evGW@r²SCAN run on cotunnite (Cl2Pb) in Pnma finished: computed E_gap = 5.77 eV; vs experiment: band gap = 4.86 eV (probably a direct gap, at an unstated temperature, from optical spectra, on microcrystals embedded in NaCl)
AM05 run on Au in Fm-3m, +0.75% biaxial strain in the (111) plane finished: computed E_gap = 0.00 eV; vs experiment: unstrained Au (Fm-3m): band gap = 0 eV (a metal, no gap)
DFT (LDA) run on Cl4Si in I-43m finished: computed E_gap = 5.20 eV
HSEsol+SOC run on ScTa5 in Cm, P = 1 GPa finished: computed E_gap = 0.00 eV
WC run on La3Pb3Ru2 in C2/m finished: computed E_gap = 0.00 eV
DD-r²SCANH run on C6CoCs2N6Na in Fm-3m finished: computed E_gap = 9.75 eV
DFT (PBEsol) run on CdF6MgTl2 in P4/mmm, P = 12 GPa finished: computed E_gap = 2.95 eV
hybrid DFT (HSE06) run on O2Sn in P-3m1 finished: computed E_gap = 3.53 eV; vs experiment: O2Sn (P42/mnm): band gap = 3.6 eV (bulk)
hybrid DFT (HSE06) run on MoSi2W2 in P4/mbm finished: computed E_gap = 0.00 eV
hybrid DFT (HSE06) run on Ge4Lu3Sc in Cm, under biaxial strain of +2% in the (010) plane finished: computed E_gap = 0.00 eV
DFT (PBEsol) run on Be2AsN3 in Cmc21 finished: computed E_gap = 3.40 eV
HISS run on La2Pd4Al3Si in P-4m2 finished: computed E_gap = 0.00 eV
PBEsol+SOC run on C2MnW in P6_3/mmc finished: computed E_gap = 0.00 eV
hybrid DFT (HSE06) run on Li2MgSi in F-43m finished: computed E_gap = 0.48 eV
HSE06+D3 run on Cl7InSe in P1, P = 2 GPa finished: computed E_gap = 4.21 eV
HISS run on BaO9Si4 in C2, same cell size and shape as PbSi4O9 finished: computed E_gap = 7.41 eV
HSE12 run on Ti4Mo3 in Cm finished: computed E_gap = 0.00 eV
hybrid DFT (HSE06) run on HfO3Zn in R3c finished: computed E_gap = 5.43 eV
HISS run on Co7Ni5 in Pmm2 (remark: doubtful: the cell isn't fully relaxed) finished: computed E_gap = 0.00 eV
MS-B86bl run on CaF6Mo in R-3m, same cell size and shape as SrMoF6 finished: computed E_gap = 0.00 eV
DFT (PBEsol) run on CoMn in Pm-3m finished: computed E_gap = 0.00 eV
hybrid DFT (HSE06) run on AuIr2Zr in P4/mmm finished: computed E_gap = 0.00 eV
GW (G0W0 from r²SCAN) run on S4SbSr in P-1 finished: computed E_gap = 1.81 eV
BLYP run on fcc Ni, uniaxially strained by +0.75% along [111] finished: computed E_gap = 0.00 eV; vs experiment: unstrained Ni (Fm-3m): band gap = 0 eV (a metal, no gap)